PBEsol gives aluminum vanadium nitride (Al3V3N8) [Pm] (+1.5% biaxial strain in the (100) plane, other dimensions held) (remark: doubtful) an electron band mass of 1.28 m_0.
PBE predicts that MnCoNi6 [Pmm2] (+1.5% uniaxial strain along [001]) has a magnetic moment of 1.09 μB per atom.
As measured, Pd3Fe (atomically ordered cubic (Cu3Au type), Pm-3m) has a bulk modulus of 188 GPa (single crystal, high-pressure single-crystal neutron diffraction). PET-OMat-S (machine-learned potential) predicts that the Pd-Fe compound Pd3Fe [C2/m] has a B0 of 139 GPa.
PBEsol gives ordered Ga0.5Al0.5Sb [Pm] a lattice constant a of 7.507 Å, a length of lattice vector b of 4.356 Å, a c lattice constant of 10.62 Å, a crystal density of 4.880 g/cm3, an average nearest-neighbor distance of 2.653 Å and a β angle of the conventional unit cell of 90.15 °.
When In2O3 (R-3c) is measured, the volume is 12.61 Å³/atom (diffraction). RPBE+D3 gives In2O3 [R3m] a V/N of 14.1 Å³ per atom.
PBEsol gives barium lead titanium oxide (BaPbTi2O6) [P4/mmm] a V/N of 12.3 Å³ per atom.
r2SCAN gives Al2 Ga1 In1 O1 S5 [P1] (remark: doubtful) a hole effective mass (harmonic mean over directions) of 1.071 m_0.
Experiment gives VN (Fm-3m) a density of 6.11 g/cm³ (cubic) and a = 4.13 Å (NaCl type). PBE predicts that cubic VN has a crystal density of 6.188 g/cm3, an average nearest-neighbor distance of 2.058 Å, a lattice constant a of 4.116 Å and a mean distance between the vanadium site and the 6 closest atoms of 2.058 Å.
LDA gives ordered Si0.5Ge0.5O2 [P-4m2] (remark: doubtful: it relaxed to a cell whose proportions differ from the given one's by over 8%) a ΔHf of -2.25 eV per atom.
PBE+D3 predicts that As1 Ga3 Sb2 [Imm2] has a V/N of 27.5 Å³ per atom.
r2SCAN gives an atomically thin sheet of lead bismuth telluride (PbBi2Te4) a calculated minimum direct energy gap of 1.514 eV.
vdW-DF-cx gives the V-Mn-Fe compound V2MnFe [P4/mmm] a density of states N(E) averaged over approximately EF ± 0.2 eV of 0.968 states/eV per atom, an avg. Fermi velocity vF of 2.485 10⁵ m/s, a spin polarisation near the Fermi level of 42.01 % and a maximum site-projected spin moment of 0.583 μ_B.
PBE predicts that niobium aluminum nitride (NbAlN2) [P-3m1] (+2.4% biaxial strain in the (0001) plane, other dimensions held) has a minimum optical phonon frequency ω_min at the Γ point (imaginary modes negative) of 177.5 cm⁻¹.
PBE0@PBE gives an atomically thin sheet of Bi3 Sb1 Se2 Te4 (+0.75% biaxial strain in its plane) (remark: doubtful) a CBM depth below vacuum of 4.37 eV.
Measurements on BaZrO3 (Pm-3m) find a formation enthalpy of -423.2 kcal/mol (298 K). PBE gives barium zirconium oxide (BaZrO3) [P6_3/mmc] a ΔHf of -2.96 eV per atom.
r2SCANh predicts that potassium tungsten oxide (K2WO4) [C2/m] (at 3 GPa) has a calculated energy band gap of 6.26 eV.
SevenNet-0+D3(BJ) (machine-learned potential) predicts that orthorhombic Ca2Si [Pnma] (-2% uniaxial strain along [010]) has an elastic strain energy of 1.091 meV/atom and a uniaxial normal stress (compression negative) of -0.739 GPa.
PBE+U predicts that Ge2 Mn6 O9 Pt1 [Fm-3m] has a maximum site-projected spin moment of 4.560 μ_B.
SevenNet-0 (machine-learned potential) gives Al3 P1 Sb2 [I-4m2] a minimum optical phonon frequency ω_min at the Γ point (imaginary modes negative) of 58.09 cm⁻¹.
PET-MAD-S 1.6 (machine-learned potential) predicts that In2AuGaP4 [Pmm2] (+2.4% biaxial strain in the (100) plane) has an elastic strain energy of 8.818 meV/atom and a direction-averaged in-plane stress σip (positive for tension) of 2.588 GPa.
PBE gives tantalum lead sulfide (Ta3PbS6) [P6_3/mcm] a V/N of 22.0 Å³ per atom.
WC predicts that niobium nitride (Nb2N) [P-3m1] has a density of states N(E) averaged over approximately EF ± 0.2 eV of 0.393 states/eV per atom and an avg. Fermi velocity vF of 6.089 10⁵ m/s.
PBE predicts that Ag1 Se1 Sn1 Te1 [R3m] has an avg. Fermi velocity vF of 7.989 10⁵ m/s.
LAK gives Ti2AlC MAX phase a density of states N(E) averaged over approximately EF ± 0.2 eV of 0.316 states/eV per atom.
Measurements on Fe (Fm-3m) find a volume of 11.89 Å³/atom (diffraction). PBE gives fcc Fe [Fm-3m] (remark: not the ground state) a V/N of 10.6 Å³ per atom.
PBEsol gives the Ta-Mo-Hg compound Ta2MoHg [Fm-3m] a minimum optical phonon frequency ω_min at the Γ point (imaginary modes negative) of 116.2 cm⁻¹.
PBE gives strontium aluminum zirconium oxide (SrAl6ZrO12) [C2] (-1% biaxial strain in the (100) plane) a calculated energy band gap of 3.34 eV.
LAK predicts that scandium indium aluminum nitride (Sc2InAl2N5) [R-3m] has a V/N of 10.6 Å³ per atom.
PBE gives ordered Ge0.625Sn0.375 [P3m1] (-3.6% uniaxial strain along [0001], other dimensions held) a uniaxial normal stress (compression negative) of -4.291 GPa.
PBEsol gives titanium tin oxide (TiSnO4) [R-3m] a crystal density of 6.339 g/cm3, an average nearest-neighbor distance of 2.117 Å, a lattice constant a of 3.427 Å, a c lattice constant of 17.82 Å and a mean distance between the tin site and the 8 closest atoms of 2.177 Å.
PBE gives 6H-SiC (started as P63mc (form 2)) (remark: doubtful: it includes the strain energy of another functional's geometry) an energy relative to the R3m phase of -0.32 meV/atom.
rev-vdW-DF2 gives ordered Ge0.5Sn0.5O [P4/nmm] a V/N of 16.1 Å³ per atom.